How well do first-principles methods describe RbNdSe2 (R-3m)?

Volume: calculated: r²SCAN+rVV10 32.19 Å³/atom; PBE 33.3 Å³/atom | experiment: 31.93 Å³/atom (153 K, diffraction)